DFT results

r2SCAN meta-GGA run on VCoB₂ [Pnma, #62] finished: volume = 8.5 Å³/atom
HSE06 hybrid DFT run on InTiO₃ [P3̄1m, #162] finished: volume = 15.5 Å³/atom
r2SCAN meta-GGA run on HfAuAl [R3m, #160] finished: volume = 19.2 Å³/atom
DFT (PBE) run on K2TiSe3 [Cmc21] finished: volume = 31.1 Å³/atom
r2SCAN+rVV10 run on FrTlY2Te4 [P2/m] finished: volume = 37.6 Å³/atom
r2SCAN+U run on Cs₂NaMnF₆ [I4/mmm, #139] finished: volume = 16.6 Å³/atom
DFT (PBEsol) run on Mn2Pt3(CN)6 [R-3] finished: volume = 13.1 Å³/atom
DFT (PBE) run on cubic rubidium hexafluoromanganate(IV) finished: volume = 18.4 Å³/atom; vs measured: volume = 16.64 Å³/atom (diffraction)